First-principles data

- NaInS$_{2}$ (R-3m): GW (G₀W₀@PBE) calculated bandgap 2.93 eV; vs experimental value: band gap 2.3 eV
- Co$_{2}$Pt$_{3}$Si$_{10}$ (I4/mmm), under biaxial strain of +2.4% in the (001) plane: r²SCAN calculated bandgap 0.00 eV
- rocksalt TiC, under 4 GPa pressure: r²SCAN calculated bandgap 0.00 eV
- LiNi$_{2}$Sn (Fm-3m): r²SCAN calculated bandgap 0.00 eV
- La$_{2}$O$_{3}$ (P-3m1): r2SCAN+D4 calculated bandgap 4.23 eV; vs experimental value: band gap 5.4 eV
- ordered CdSe$_{0.75}$Te$_{0.25}$ (Cm), [010], [100] shear strain component = +3.38%: r²SCAN calculated bandgap 0.79 eV
- BaRhAgAs$_{2}$ (I-4m2), under biaxial strain of +3% in the (001) plane: GGA-PBEsol calculated bandgap 0.00 eV
- ordered Ga$_{0.75}$Al$_{0.25}$As$_{0.75}$Sb$_{0.25}$ (Cm), -0.8% [001] uniaxial strain: HSE06@PBE calculated bandgap 1.11 eV
- 4H-SiC, -3% [0001] uniaxial strain: HSE calculated bandgap 2.97 eV; vs experimental value: unstrained SiC (4H polytype, P63mc): band gap 3.26 eV
- GaAl3O6 (R3): GGA-PBEsol calculated bandgap 4.77 eV; vs experimental value: GaAl3O6 (alloy, R-3c): band gap 7.88 eV (film, XPS energy-loss onset)
- PtSi4C4Sn (R3m): LAK calculated bandgap 0.46 eV
- rocksalt HfN, under biaxial strain of -2.4% in the (001) plane: optB88-vdW calculated bandgap 0.00 eV; vs experimental value: unstrained HfN (Fm-3m): band gap 0 eV (a metal, no gap)
- ZrGe$_{3}$Si$_{2}$N$_{8}$ (C2), under biaxial strain of -1.5% in the (001) plane: LDA calculated bandgap 1.64 eV
- cubic perovskite BaSnO$_{3}$: GW (G₀W₀@PBE) calculated bandgap 2.05 eV; vs experimental value: band gap 3.1 eV (perovskite)
- GePbC$_{2}$ (P-6m2): r2SCAN+rVV10 calculated bandgap 0.39 eV
- PtPbSeTe (P4/mmm): r2SCAN+SOC calculated bandgap 0.00 eV
- Sc$_{2}$BiSbSe$_{4}$Te$_{2}$, atomically thin sheet, biaxial in-plane strain ε = +1%: HSE calculated bandgap 1.73 eV
- SnPSe$_{3}$ (C2/m): rev-vdW-DF2 calculated bandgap 0.25 eV; vs experimental value: SnPSe3 (Pc): band gap 2.0 eV (77 K)
- Cs$_{2}$PbGeBr$_{6}$ (Fm-3m): r²SCAN calculated bandgap 1.36 eV
- ordered Mg$_{0.6}$Zn$_{0.4}$O (R-3m), +1.5% [0001] uniaxial strain: GGA-PBEsol calculated bandgap 2.74 eV
- Ca$_{3}$CTe (Pm-3m), -1.5% [001] uniaxial strain: GGA-PBEsol calculated bandgap 0.00 eV
- HfTi$_{2}$SiO$_{8}$ (Pm), +1.5% [010] uniaxial strain: GLLB-SC calculated bandgap 3.79 eV
- hexagonal close-packed Ru, under biaxial strain of +1% in the (0001) plane: optB88-vdW calculated bandgap 0.00 eV; vs experimental value: unstrained Ru (hexagonal, P63/mmc): band gap 0 eV (a metal, no gap)
- Sr$_{2}$NbSnO$_{6}$ (C2/m): r2SCAN+rVV10 calculated bandgap 0.00 eV
- Cd$_{2}$HgS$_{3}$ (I-4m2), under biaxial strain of -2% in the (001) plane: HSE06@PBE (remark: doubtful: the k-mesh, or the interpolation on it, may be too coarse) calculated bandgap 1.37 eV
- NiMo (P4/mmm): GGA-PBEsol calculated bandgap 0.00 eV
- cubic perovskite BaZrO$_{3}$, +2.25% [001] uniaxial strain: GGA-PBEsol calculated bandgap 2.93 eV; vs experimental value: unstrained BaZrO3 (Pm-3m): band gap 4.97 eV (powder, 295 K, diffuse reflectance)
- ScGa3O6 (R3): r²SCAN calculated bandgap 4.13 eV
- LaRbS2 (R-3m), under biaxial strain of +2% in the (0001) plane: HSE06@PBE calculated bandgap 3.63 eV; vs experimental value: LaRbS2 (R-3m): band gap 3.84 eV (doped, band edge in photoluminescence excitation)
- Sr$_{2}$ZrVO$_{6}$ (P4/mmm): HSE calculated bandgap 0.00 eV
- ordered W$_{0.5}$Mo$_{0.5}$S$_{2}$ (Pm): PBE+D3(BJ) calculated bandgap 0.82 eV; vs experimental value: W0.5Mo0.5S2 (alloy, P63/mmc): band gap 1.4 eV (photoluminescence at ambient conditions)
- ZnTe (P6$_{4}$22): GLLB-SC calculated bandgap 0.91 eV; vs experimental value: ZnTe (cubic, F-43m): band gap 2.26 eV (300 K)